Calculated properties

## Ba2PtSiO6 (P41)
r2SCAN results
ρ: 5.37 g/cm^3
formation energy with respect to competing phases: 117 meV per atom
cohesion energy: 5.52 eV atom⁻¹

## Fe2TiO5 (Cc)
r²SCAN+U results
atomic volume: 11 Å³ per atom
experiment: Fe2TiO5 (C2/c): volume 10.43 Å³/atom (diffraction)

## Pb2TiO5 (Pc)
r²SCAN+rVV10 results
ρ: 8.56 g/cm^3
formation energy with respect to competing phases: 39 meV per atom
cohesion energy: 5.14 eV atom⁻¹
DOS at the Fermi level: 0.05 per eV per atom

## VMnC (P4/mmm, tetragonal), double counting: fixed, bands: r2scan, kelvin: 600
r²SCAN+DMFT at 600 K with a fixed double counting, paramagnetic results
DMFT spectral gap in the paramagnetic state: 0.0 eV
maximum persistent local magnetic moment along one axis in the paramagnetic state (DMFT): 2.32 Bohr magnetons
largest DMFT instantaneous local moment m_inst along the spin quantisation axis: 2.92 Bohr magnetons